First-principles data

[MACE-MPA-0 (machine-learned potential)] GdCl3 [P63/m]: volume = 25.4 Å³/atom [expt.: volume = 24.09 Å³/atom (diffraction)]